Simulation summary

Task: estimate the PBE+D3(BJ) result for VSnS<sub>4</sub> (#12).
Answer: volume 19.5 Å³/atom

Task: estimate the GGA-PBE result for the (10-10) TlBiTe<sub>2</sub> surface (#166) (film thickness 4.0 Å).
Answer: surface energy 0.32 J/m2

Q: What does DFT-LDA give for the (11-20) Hf<sub>2</sub>Ti<sub>2</sub>C<sub>3</sub>N surface (#166) (film thickness 6.3 Å)?
A: The density of states within about 0.2 eV of the Fermi level is 0.403 states/eV per atom.

Task: estimate the DFT-LDA result for an isolated sheet of TiMoTe<sub>4</sub> (#12) (1-layer slab).
Answer: work function 5.29 eV

Q: What does LDA (VWN) give for RuFe<sub>2</sub>Ni (#123)?
A: The computed band gap is 0.00 eV.

Q: What does revTPSS give for a neutral Pt vacancy (V<sub>Pt</sub>) in PtNiCuAl<sub>3</sub> (#99) (24-atom host supercell)?
A: The density of states within about 0.4 eV of the Fermi level is 0.290 states/eV per atom.

Q: What does GGA-PBE give for a Pb-for-Sb substitution (Pb<sub>Sb</sub>) in chalcostibite CuSbS<sub>2</sub> (#62) (site fraction 1/8)?
A: The substitution energy is -0.23 eV.

Task: estimate the GGA-PBE result for the (100) Ga<sub>5</sub>As<sub>4</sub>Sb surface (#44) (film thickness 4.1 Å) (remark: doubtful: it includes the strain energy of another functional's geometry).
Answer: surface energy 0.41 J/m2

Task: estimate the PBEsol0 result for HfSnO<sub>4</sub> (#141).
Answer: computed widest gap near the Fermi level 4.692 eV and computed gap between filled and empty levels 4.692 eV

Task: estimate the r²SCAN result for the (110) TiTaSi<sub>4</sub> surface (#22) (film thickness 8.3 Å).
Answer: work function 4.21 eV

Task: estimate the GGA-PBEsol result for tetragonal WSi2 (I4/mmm).
Answer: lattice constant a 3.204 Å, lattice constant c 7.820 Å, density 9.930 g/cm³, mean distance to the nearest neighbour 2.596 Å and shortest distance between two atoms 2.590 Å
In the lab, WSi2 (I4/mmm) shows a = 3.21 Å (MoSi2 type) and a density of 9.87 g/cm³ (tetragonal, theoretical density).

Task: estimate the GGA-PBEsol result for In<sub>2</sub>GaPAs<sub>2</sub> (#156).
Answer: lattice constant a 4.156 Å, lattice constant c 10.21 Å, density 5.222 g/cm³, mean distance to the nearest neighbour 2.506 Å and shortest distance between two atoms 2.448 Å

Q: What does PBE+SOC give for the (001) B1 LaSe surface (film thickness 9.2 Å)?
A: The density of states within about 0.2 eV of the Fermi level is 0.456 states/eV per atom.

Q: What does rev-vdW-DF2 give for MoWSeTe3 (Pmm2) (remark: doubtful)?
A: The hole mass (harmonic mean over directions) is 0.676 m_e.

Task: estimate the PBE+D3 result for CuAu-type InGaP<sub>2</sub>.
Answer: volume 23.5 Å³/atom

Q: What does GGA-PBEsol give for a (111) slab of Fe<sub>3</sub>Ni (about 8 Å thick, with platinum in place of the outermost iron)?
A: The mean distance to the nearest neighbour is 2.471 Å, the height between the outermost atoms is 6.485 Å and the distance from a replaced site to the nearest atom of the rest of the film is 2.477 Å.

Task: estimate the HSE06@PBE result for the (11-20) surface of KSrCO3F (P-6m2) (13.1 Å film).
Answer: ionization potential 6.86 eV

Task: estimate the SCAN result for a sheet of Ga2TeSe (P63mc) (1 layer) (remark: doubtful).
Answer: ionization potential 5.69 eV

Task: estimate the GGA-PBE result for the (100) CuNbO<sub>3</sub> surface (#12) (film thickness 7.6 Å).
Answer: mean distance to the nearest neighbour 1.851 Å, distance between the film's outermost nuclei 7.275 Å and shortest distance between two atoms 1.805 Å

Q: What does SevenNet-l3i5 (machine-learned potential) give for Zn<sub>6</sub>MoWN<sub>8</sub> (#6)?
A: The volume is 12.6 Å³/atom.

Task: estimate the GGA-PBEsol result for the (11-20) hexagonal CdTe surface (#186) (film thickness 6.9 Å).
Answer: ionization potential 5.48 eV
Measurements on CdTe (phase not stated) find an ionisation energy of 5.78 eV (photothreshold).

Task: estimate the PET-MAD-S 1.6 (machine-learned potential) result for the (0001) beta-Sn<sub>3</sub>N<sub>4</sub> surface (#176) (film thickness 3.5 Å).
Answer: surface energy 0.92 J/m2

Q: What does PBE+D3(BJ) give for an isolated sheet of Bi<sub>2</sub>ScSbSe<sub>2</sub>Te<sub>4</sub> (#6) (1-layer slab)?
A: The cleavage energy is 0.40 J/m2.

Task: estimate the PBEsol+U result for TiNbO4 (F222).
Answer: largest spin moment on one atom 0.617 μB

Q: What does GGA-PBEsol give for CdZnO<sub>2</sub> (#65)?
A: The formation energy is -1.22 eV/atom.

Q: What does GGA-PBEsol give for an Ag-for-Au substitution (Ag<sub>Au</sub>) in PdAu (#166) (-0.5% biaxial strain in the (0001) plane (cubic {111}), 1 in 16 substituted)?
A: The substitution energy is -0.06 eV.

Q: What does DFT-LDA give for MoGeSi (#107)?
A: The density of states within about 0.4 eV of the Fermi level is 0.182 states/eV per atom.

Q: What does HSE give for the (010) surface of InBr (Cmcm) (6.0 Å film)?
A: The computed smallest direct gap is 3.067 eV.
In experiments on bulk InBr (Cmcm), the smallest direct gap is 2.33 eV (2 K, polarised reflection).

Task: estimate the DFT-LDA result for As substituting for P in MoP (P3m1) (1 in 18).
Answer: substitution energy 1.11 eV

Q: What does r2SCAN+rVV10 give for a neutral Te vacancy (V<sub>Te</sub>) (site 2 of 6) in a sheet of ScBiSb<sub>2</sub>Te<sub>6</sub> (20-atom host supercell) (remark: doubtful)?
A: The electron affinity is 4.65 eV.

Task: estimate the EAM (force field) result for Co<sub>2</sub>Ni<sub>2</sub>Cu<sub>3</sub>Pd (#25).
Answer: transverse speed of sound in a polycrystal 2.381 km/s and elastic Debye temperature 348.1 K

Task: estimate the r²SCAN result for the (100) PtHgPb<sub>4</sub> surface (#97) (film thickness 11.3 Å).
Answer: work function 3.91 eV